Calculated properties

r2SCAN+rVV10 run on KHF2 (space group Pa-3) finished: computed band gap = 7.63 eV
HSE06 run on CaZrV2O8 (space group I-4m2) finished: computed band gap = 3.98 eV
r2SCAN+rVV10 run on LaSbS (space group I4/mmm), (001) surface finished: surface energy = 0.81 J/m2
r2SCAN run on NpNCl (space group P4/nmm, #129) finished: volume = 17.6 Å³/atom
r2SCAN run on LaScAu (space group Pnma, #62) finished: magnetic moment = 0.00 μB/atom
r2SCAN run on lithium hexafluorotitanate (Li2TiF6) (space group P-31m, #162) finished: volume = 10.1 Å³/atom [observed: Li2TiF6 (P42/mnm): volume 10.64 Å³/atom (diffraction)]
r2SCAN run on ZrIr5AuAl3 (space group P4/mmm, #123), (001) surface plane finished: work function = 4.58 eV
r2SCAN+U run on Sr6Ni4Ga2O17 (space group P-6, #174) finished: magnetic moment = 0.00 μB/atom